First-principles data

[PET-MAD-S 1.6 (machine-learned potential)] La2CuAu3Sb4 (No. 115): elastic stiffness constant C11 = 91.33 GPa, elastic stiffness constant C12 = 94.78 GPa, elastic stiffness constant C13 = 84.58 GPa, elastic stiffness constant C33 = 100.2 GPa, elastic stiffness constant C44 = 15.29 GPa
[MACE-MPA-0 (machine-learned potential)] Al4InGaP4As2 (No. 8), +4.5% uniaxial strain along [001]: ΔE vs. the undeformed cell = 14.15 meV atom⁻¹, stress along the uniaxial loading direction (positive for tension) = 4.452 GPa
[WC] Ta5Fe4Co (P4/mmm): electronic DOS in a window of about ±0.2 eV centered on the Fermi energy = 0.822 states/eV per atom, electron spin polarization in an energy window around EF = 48.96 %, maximum atom-resolved spin moment = 1.158 μB
[GW (G₀W₀@HSE06)] Rb2GeSe2O8 (No. 166): computed direct band gap = 6.007 eV
[DFT (LDA)] 2H-NbTe2 (No. 194): ΔEf = -0.45 eV per atom
[MN12-SX] LiNbTe2 (P63/mmc): computed direct band gap = 1.274 eV
[SCAN] Ir4HgGa3 (No. 123): atomic volume = 14.4 Å3/atom
[PET-MAD-S 1.6 (machine-learned potential)] AuCuSb (No. 198): ΔEf = 0.02 eV per atom
[DFT-HSE06] Al8PAs5Sb2 (R3m), -1% biaxial strain in the (11-20) plane: atomic volume = 23.7 Å3/atom
[DFT-HSE06] IrAl8 (No. 139), -1.5% biaxial strain in the (110) plane: atomic volume = 15.1 Å3/atom
[SevenNet-0 (machine-learned potential)] Co2Ni2AgAl5 (No. 10): atomic volume = 12.8 Å3/atom
[mBEEF] Co7RhNi2 (No. 156) (remark: doubtful: it includes the strain energy of another functional's geometry): ΔEf = 0.01 eV per atom
[PET-OMat-S (machine-learned potential)] V5Ru4Pt (No. 123): elastic stiffness constant C11 = 206.8 GPa, elastic stiffness constant C12 = 278.8 GPa, elastic stiffness constant C13 = 176.4 GPa, elastic stiffness constant C33 = 316.7 GPa, elastic stiffness constant C44 = 79.42 GPa
[DFT-r2SCAN] Nb2Pd4InGa (No. 47), +6.75% shear strain between [001] and [100]: electronic DOS in a window of about ±0.2 eV centered on the Fermi energy = 0.615 states/eV per atom, ΔE vs. the undeformed cell = 20.76 meV atom⁻¹, shear stress τ = 6.087 GPa
[DFT-r2SCAN] Sr2Au3Ag4 (No. 69), +1.5% uniaxial strain along [001]: atomic volume = 21.9 Å3/atom
[vdW-DF2] PtSn4-type IrSn4, +2% uniaxial strain along [001], other dimensions held (remark: doubtful): electronic DOS in a window of about ±0.2 eV centered on the Fermi energy = 0.417 states/eV per atom
[HSE06+D3] B2Cl3I3 (P-6): computed direct band gap = 4.080 eV
[DFT (LDA)] Sn2GeZnSe4 (No. 6) (remark: doubtful: it includes the strain energy of another functional's geometry): ΔEf = -0.36 eV per atom
[SCAN] TaNb2Co8Al (No. 160): total magnetic moment per atom = 0.82 Bohr magnetons per atom
[r²SCAN+D3(BJ)] HfS2 (No. 194), on the lattice of TiS2: threshold energy for strong absorption (10 per micrometer) = 1.440 eV, reflectance at 589 nm = 33.63 %, 589 nm refractive index = 2.373, extinction coefficient at 589 nm = 1.710, 193 nm refractive index = 2.709, extinction coefficient at 193 nm = 1.602; vs measured: unstrained HfS2 (P-3m1): refractive index 2.49
[DFT-PBEsol] In3AlP3As (No. 8): computed bandgap energy = 0.89 eV
[DFT-HSE06] hexagonal La2O3, +1.8% shear strain between [11-20] and [1-100]: mean nearest-neighbour (NN) spacing = 2.424 angstrom, d_min(La–first shell) = 2.355 angstrom, longest La bond length in the first coordination shell = 2.748 angstrom
[DFT-HSE06] Zn2Hg2SSe3 (P-421m): atomic volume = 25.3 Å3/atom
[DFT-HSE06] RbCdCl2Br (P4/mmm), +2% uniaxial strain along [001], other dimensions held: mean nearest-neighbour (NN) spacing = 2.880 angstrom, d_min(Cd–first shell) = 2.622 angstrom, longest Cd bond length in the first coordination shell = 2.828 angstrom
[r²SCAN+D3(BJ)] InBi4Se7 (No. 164), -1% biaxial strain in the (0001) plane: atomic volume = 28.1 Å3/atom
[rVV10] C6H4F8N2O6 (No. 2): ΔEf = -0.84 eV per atom
[evGW0@r²SCAN] KAg3ZnC6N6 (No. 149): computed direct band gap = 5.124 eV
[SevenNet-0 (machine-learned potential)] Ca5Pt4 (No. 12): compression modulus = 58 GPa
[DFT-HSE06] CrIn12 (Im-3) (remark: not the ground state): ΔEf = 0.01 eV per atom
[rev-vdW-DF2] SbNS2Cl6 (No. 71): atomic volume = 25.3 Å3/atom; vs measured: volume 26.22 Å³/atom (diffraction)
[r²SCAN+D3(BJ)] C10H12N2O8S2 (No. 2), at 0.5 GPa: lowest ω_opt(Γ) (< 0 if imaginary) = 58.49 cm⁻¹
[BEEF-vdW] Ba3BiAs4 (No. 71), +2.25% uniaxial strain along [001], other dimensions held (remark: doubtful): electronic DOS in a window of about ±0.2 eV centered on the Fermi energy = 0.356 states/eV per atom